| formula | space group | method | volume [Å³/atom] | measured |
|---|---|---|---|---|
| NiPdSb6 | C2/m | r2SCAN+rVV10 | 25.2 | - |
| orthorhombic AlSr2Ge3 | Pnma, #62 | r2SCAN | 25.7 | - |
| tetragonal Bi2Ni4Hf3Sb2 | I-42m, #121 | r2SCAN | 20.5 | - |
| triclinic C9H10N4O4 | P-1, #2 | r2SCAN+rVV10 | 9.2 | - |
| orthorhombic In2ZnAgBa | Imm2, #44 | r2SCAN | 26.3 | - |
| orthorhombic CuRuMg4La2 | Amm2, #38 | r2SCAN | 23.4 | - |
| tetragonal WCrBa2O6 | I4/mmm, #139 | r2SCAN+U | 13.8 | - |
| orthorhombic Au6KRb5 | Immm, #71 | r2SCAN | 33.6 | - |
| C9H4Cl3IO | P-1 | r2SCAN+rVV10 | 14.7 | volume = 15.76 Å³/atom (296 K, diffraction) |
| hexagonal Al5NiSc3 | P-62m, #189 | r2SCAN | 17.6 | - |
| orthorhombic RhNiO2 | Pmmm, #47 | r2SCAN+U | 10.8 | - |
| Ba6RhPd2Pt | R3 | r2SCAN | 38.8 | - |
| tetragonal ordered KMg0.5Cd0.5Sb | P-4m2, #115 | r2SCAN+rVV10 | 31.3 | - |
| monoclinic Sr5N2Se2 | C2/m, #12 | r2SCAN+rVV10 | 26.1 | - |
| ScMgGaAl | Pmmm | r2SCAN | 18.2 | - |
| Ca3Fe2W2O12 | R3m | r2SCAN+U | 12.3 | - |
| rhombohedral Al7Ag2La2Sr | R-3m, #166 | r2SCAN | 21.4 | - |
| ScIrPdIn | F-43m | r2SCAN | 17.0 | - |
| monoclinic C12H12CaN2O8 | P2_1/c, #14 | r2SCAN+rVV10 | 9.5 | - |
| orthorhombic RhTi3 | Cmcm, #63 | r2SCAN | 15.7 | - |
| triclinic IrMnCuO6 | P-1, #2 | r2SCAN+U | 10.4 | - |
| orthorhombic Rh5RuY6 | Cmmm, #65 | r2SCAN | 19.9 | - |
| monoclinic TaTe3 | P2_1/m, #11 | r2SCAN+rVV10 | 27.6 | - |
| tetragonal CuScSb2 | P4/nmm, #129 | r2SCAN | 21.0 | - |
| orthorhombic Ir5RhW2 | Amm2, #38 | r2SCAN | 14.4 | - |
| tetragonal ZnRb3F6 | I4/m, #87 | r2SCAN | 18.1 | - |
| orthorhombic Sn3Ni2Y3 | Cmcm, #63 | r2SCAN | 22.1 | - |
| MgHfAs2 | R-3m | r2SCAN | 20.5 | - |
| Sb2O2Se | I4/mmm | r2SCAN | 17.0 | - |
| monoclinic Sr2K2TeO6 | C2/m, #12 | r2SCAN | 18.2 | - |
| orthorhombic SnZn5Sr2 | Cmcm, #63 | r2SCAN | 22.4 | - |
| orthorhombic Zn5Ir6Si | Immm, #71 | r2SCAN | 13.4 | - |